{"compound": "CdGa2SnAs4", "space_group": "I-42m", "method": "r2SCAN", "atomic volume [Å^3/atom]": 25.4}
{"compound": "wurtzite-stannite ZnCu2GeS4", "method": "HSE06", "calculated Eg^dir [eV]": 1.82, "experiment": "smallest direct gap = 2.38 eV (300 K, electrolyte electroreflectance)"}
{"compound": "GaZnPS", "space_group": "R3m", "method": "TASK", "calculated TASK band gap indirectness (E_dir − Eg) [eV]": 0.43}
{"compound": "K2CuP4O12", "space_group": "Cc", "method": "r2SCAN", "shear modulus of elasticity [GPa]": 23, "E-modulus [GPa]": 58}
{"compound": "CdBeSe2", "space_group": "Pna21", "method": "r²SCAN+rVV10", "mass per unit volume [g/cm^3]": 5.28, "energy above the convex hull of competing phases [meV per atom]": 20, "energy of cohesion [eV per atom]": 3.47}
{"compound": "Ga2Ti", "space_group": "I4_1/amd", "method": "r2SCAN", "magnetic moment [Bohr magnetons per atom]": 0.00}
{"compound": "CuCo2Si4", "space_group": "R-3m", "system": "ISPIN = 1", "method": "r2SCAN", "mass per unit volume [g/cm^3]": 5.91, "energy of cohesion [eV per atom]": 4.71, "density of states at the Fermi energy [per eV per atom]": 0.208}
{"compound": "Ir7Cr3", "space_group": "P2_1/m", "method": "r2SCAN", "bulk modulus [GPa]": 257}
{"compound": "CaZrSi2O7", "space_group": "C2", "method": "r²SCAN+rVV10", "energy separation to the next conduction band at the CBM [eV]": 0.23, "minimum energy spacing between the highest and second-highest valence bands near the band edge [eV]": 0.14, "hole effective mass in the lightest direction [mₑ]": 2.35, "mh* along the heaviest direction [mₑ]": 5.56, "energy separation between the VBM and the opposite-spin valence band edge [eV]": 0.00, "energy separation to the next band at the valence band maximum [eV]": 0.42}
{"compound": "In5Zr2Mg", "space_group": "P4/mmm", "method": "r2SCAN", "mass per unit volume [g/cm^3]": 7.41, "energy above the convex hull of competing phases [meV per atom]": 22, "energy of cohesion [eV per atom]": 3.47, "density of states at the Fermi energy [per eV per atom]": 0.33}
{"compound": "InAlN2", "space_group": "Pna21", "system": "neutral Al vacancy", "method": "r²SCAN with the RPA's correction", "formation energy of a neutral Al vacancy including the random phase approximation correction [eV]": 10.39}
{"compound": "Te3SeO8", "space_group": "P-1", "method": "HSE06+D3", "calculated Eg^dir [eV]": 4.06, "calculated band gap with SOC [eV]": 3.93, "mass per unit volume [g/cm^3]": 5.67, "energy above the convex hull of competing phases [meV per atom]": -3}
{"compound": "LaNi2GeAs", "space_group": "P4/nmm", "method": "r2SCAN", "atomic volume [Å^3/atom]": 16.9}
{"compound": "NiTaB", "space_group": "P-62m", "method": "r2SCAN", "bulk modulus [GPa]": 287}
{"compound": "VCdO3Cl", "space_group": "Pnma", "method": "HSE06", "magnetic moment [Bohr magnetons per atom]": 0.00}
{"compound": "VUCsO6", "space_group": "P2_1/c", "method": "HSE06", "calculated Eg^dir [eV]": 3.90, "calculated band gap with SOC [eV]": 3.63}
{"compound": "In4AsSe3", "space_group": "I4/mmm", "method": "r²SCAN+rVV10", "magnetic moment [Bohr magnetons per atom]": 0.00}
{"compound": "hR24-WB3", "system": "dilute S dopant", "method": "r2SCAN", "dissolution energy of sulfur [eV]": 4.29, "dissolution energy of sulfur at saturation [eV]": 5.59, "V(cell with one S solute) − V(pristine cell) [Å³]": 7.6, "S–vacancy binding energy [eV]": 3.26}
{"compound": "SnBaTeO6", "space_group": "P312", "method": "r2SCAN", "shear modulus of elasticity [GPa]": 41, "E-modulus [GPa]": 108}
{"compound": "Cu15La16NaSb32", "space_group": "I-42m", "method": "r²SCAN+rVV10", "mass per unit volume [g/cm^3]": 7.38, "energy above the convex hull of competing phases [meV per atom]": 13, "energy of cohesion [eV per atom]": 4.28, "density of states at the Fermi energy [per eV per atom]": 0.37}
{"compound": "NiSi3P4", "space_group": "I-42m", "method": "r²SCAN+rVV10", "mass per unit volume [g/cm^3]": 3.22, "energy above the convex hull of competing phases [meV per atom]": -19, "energy of cohesion [eV per atom]": 4.49}
{"compound": "MnZnCl4", "space_group": "Cmcm", "method": "r²SCAN+U+rVV10", "shear modulus of elasticity [GPa]": 15, "E-modulus [GPa]": 39}
{"compound": "Bi2Pd5", "space_group": "C2/m", "system": "interstitial H", "method": "r2SCAN", "H–host binding energy for a single guest atom [eV]": -0.17, "V(host + one H atom) − V(host) [Å³]": 3.7, "ΔM_tot of the cell on adding one H atom [Bohr magnetons]": 0.00}
{"compound": "β-VTeO4", "system": "face: (0 1 0)", "method": "r²SCAN+U, with faces that a learned potential relaxed and DFT didn't", "5 nm particle formation energy from slabs optimized with a machine learning potential rather than DFT [eV per atom]": -1.749}